{"compound": "SrZrSO₆", "space_group": "P312", "method": "PET-OMat-S (machine-learned potential)", "volume [Å³ per atom]": 13.5}
{"compound": "K2CuC2O6", "space_group": "Fdd2", "system": "at 3 GPa", "method": "HSE", "largest spin moment on one atom [μB]": 0.749}
{"compound": "NTe", "space_group": "Cmcm", "method": "SCAN+rVV10", "density of states within about 0.2 eV of the Fermi level [states/eV per atom]": 0.226, "mean Fermi velocity [10⁵ m/s]": 7.880}
{"compound": "beta-PdCu", "method": "DFT-LDA", "bulk modulus [GPa]": 213}
{"compound": "Cd₅Zn₂Se₃Te₄", "space_group": "R3m", "method": "MACE-MPA-0 (machine-learned potential)", "elastic constant C44 [GPa]": 12.30, "Poisson's ratio (Hill average)": 0.336, "longitudinal speed of sound in a polycrystal [km/s]": 3.314, "transverse speed of sound in a polycrystal [km/s]": 1.647, "elastic Debye temperature [K]": 173.5}
{"compound": "ordered In₀.₅Al₀.₅P₀.₂₅As₀.₇₅", "space_group": "P3m1", "method": "GFN1-xTB (tight binding)", "volume [Å³ per atom]": 24.2}
{"compound": "VPd3", "space_group": "P63/mmc", "method": "MACE-MPA-0 (machine-learned potential)", "energy of formation [eV per atom]": -0.23}
{"compound": "Ta₂NbN₃", "space_group": "P-6", "method": "PET-OMat-S (machine-learned potential)", "bulk modulus [GPa]": 299}
{"compound": "ReB₃", "space_group": "R-3m", "system": "(0001) biaxial strain, ε = +3%", "method": "PET-MAD-S 1.6 (machine-learned potential)", "energy relative to the unstrained cell [meV/atom]": 23.71, "mean in-plane stress, positive in tension [GPa]": 14.23}
{"compound": "MnSn₆", "space_group": "Cmcm", "method": "r²SCAN", "density of states within about 0.4 eV of the Fermi level [states/eV per atom]": 0.530, "spin polarisation near the Fermi level [%]": -6.79, "largest spin moment on one atom [μB]": 3.895}
{"compound": "Ni₂Cu₃Pt₃Al₂", "space_group": "Pm", "method": "EAM (force field)", "remark": "doubtful: it relaxed to a cell whose proportions differ from the given one's by over 8%; without LO-TO splitting", "top optical phonon [cm⁻¹]": 374}
{"compound": "C2H3N", "space_group": "P21/c", "system": "at 6 GPa", "lab value": "C2H3N (P21/c) at ambient pressure: volume = 11.06 Å³/atom (201 K, diffraction)", "method": "HSE06+D3(BJ)", "volume [Å³ per atom]": 7.7}